Computed values

half-Heusler TbNiSb
functional: DFT-PBEsol
crystallographic density Dx: 9.120 g/cm³
nearest-neighbor distance averaged over all atoms: 2.718 Å
cell length a: 6.276 Å
mean distance between the terbium site and the 4 closest atoms: 2.718 Å
experiment: a = 6.304 Å (MgAgAs type (half-Heusler))

LiPt2 in Fd-3m
functional: DFT-PBE
crystallographic density Dx: 12.85 g/cm³
nearest-neighbor distance averaged over all atoms: 2.779 Å
cell length a: 7.433 Å
mean distance between the lithium site and the 16 closest atoms: 3.116 Å
experiment: a = 7.6 Å (diffraction)